Calculated properties

1. monoclinic K₂Ag₂SiGeO₆ [C2]: HSE computed minimum direct band gap 2.819 eV
2. tungsten diselenide, two-dimensional crystal, at the lattice parameters of WS₂: PBE0@PBE computed minimum direct band gap 3.396 eV
3. Y2GeSiO7 [C2/m], -2% uniaxial strain along [100]: HSE06@PBE computed minimum direct band gap 6.290 eV
4. orthorhombic LiCuS₂ [Pnnm], at the lattice parameters of LiAgS₂: optB86b-vdW computed minimum direct band gap 0.782 eV
5. trigonal ordered CdS₀.₇₅Se₀.₂₅ [P3m1]: HSE computed minimum direct band gap 1.776 eV
6. HfO2 [Pca21], -2.4% uniaxial strain along [010]: revTPSS computed minimum direct band gap 4.630 eV; vs measured: unstrained HfO2 (phase not stated): smallest direct gap = 5.9 eV
7. monoclinic bismuth monobromide [C2/m]: GW (G₀W₀@PBEsol) computed minimum direct band gap 1.362 eV
8. rhombohedral barium titanate, biaxial ε∥ = -1.5%, (0001) plane: PBE0 computed minimum direct band gap 4.590 eV; vs measured: unstrained BaTiO3 (tetragonal, P4mm): smallest direct gap = 3.05 eV (single crystal, 298 K, from k^2 extrapolation, optical absorption edge)
9. ZrSSe, two-dimensional crystal: HSE computed minimum direct band gap 1.789 eV
10. orthorhombic In₂AlP₂As [Imm2], at the lattice parameters of In₂GaP₂As: GGA-PBE computed minimum direct band gap 1.210 eV
11. Mo₃Se₅S, two-dimensional crystal, -0.75% equibiaxial in-plane strain: HSE computed minimum direct band gap 2.054 eV
12. orthorhombic Te₂Ta₂O₉ [Fdd2]: HSE computed minimum direct band gap 4.341 eV
13. NaBiTi2O6 [Cmm2], at 4 GPa: GW (G₀W₀@PBE) computed minimum direct band gap 4.020 eV; vs measured: Bi0.5Na0.5TiO3 (rhombohedral perovskite, R3c) at ambient pressure: band gap = 3.07 eV (powder, UV-vis absorption)
14. tetragonal ordered Sn₀.₅Ge₀.₅O₂ [I4₁/a]: r²SCAN computed minimum direct band gap 2.072 eV
15. orthorhombic LiZnF₃ [Pnma]: GGA-PBE computed minimum direct band gap 4.000 eV
16. orthorhombic ordered Sc₀.₅Al₀.₅N [Pna2₁]: HSE computed minimum direct band gap 4.355 eV